Computed values

Calculations on SnSi3O8 in Cmmm with DFT (r2SCAN) yield a length of lattice vector a of 6.021 angstrom, a b-axis lattice constant of 6.212 angstrom, a c-axis lattice parameter of 5.658 angstrom, a volumetric mass density of 5.194 g cm⁻³, an average nearest-neighbour interatomic distance of 1.805 angstrom and a minimum distance from O to its nearest neighbors of 1.761 angstrom.

With MACE-MPA-0 (machine-learned potential), we obtain for Be2Ge in Fm-3m (+2.25% biaxial (110) strain at constant perpendicular cell length) an energy difference ΔE with respect to the unstrained lattice of 8.991 meV atom⁻¹ and an average in-plane stress (tensile positive) of 4.746 GPa.

Calculations on NaCu3O2 in R-3m (at 2.5 GPa) with DFT-PBEsol yield a length of lattice vector a of 5.957 angstrom, a c-axis lattice parameter of 8.123 angstrom, a volumetric mass density of 4.901 g cm⁻³, an average nearest-neighbour interatomic distance of 1.865 angstrom, a minimum distance from Na to its nearest neighbors of 2.154 angstrom and a largest Na–ligand distance in the first coordination shell of 2.154 angstrom.

With vdW-DF2, we obtain for MgTiCo6C2 in P4/mmm (uniaxial ε_[100] = +2%, ε_⊥ = 0) a theoretical band gap E_g of 0.00 eV.

Calculations on a sheet of TiS3 with DFT-PBE yield an E_vac − E_CBM of 5.18 eV.

With GW (G0W0 from PBE), we obtain for wurtzite MgTe in P6_3mc (under 2 GPa) a theoretical band gap E_g of 3.97 eV. Experimentally, MgTe (β, wurtzite, P63mc) at ambient pressure has a band gap of 3.49 eV (direct).

Calculations on CdHgIn2Al2O8 in Pm with AM05 yield an atomic volume of 12.6 A^3/atom.

With PET-OMat-S+D3(BJ) (machine-learned potential), we obtain for Al2TeSe in Cm a lowest Γ-point phonon frequency excluding acoustic modes (imaginary reported as negative) of 40.63 cm-1.

Calculations on Pb2HfTiO6 in P4mm (ε_biax = +0.75% in the (100) plane) with DFT-PBE (remark: doubtful) yield an electron effective mass of 0.62 m₀.

With DFT-PBEsol, we obtain for SnGe3 in P-3m1 (ε_biax = +0.8% in the (0001) plane) an energy difference ΔE with respect to the unstrained lattice of 1.416 meV atom⁻¹ and an average in-plane stress (tensile positive) of 1.068 GPa.

Calculations on HfSi5N8 in Pm with GFN1-xTB (tight binding) yield an atomic volume of 12.0 A^3/atom.

Calculations on Cs2CuO2 in I4/mmm with DFT-PBEsol yield an atomic volume of 25.1 A^3/atom. In the lab, it shows a volume of 23.03 Å³/atom (diffraction).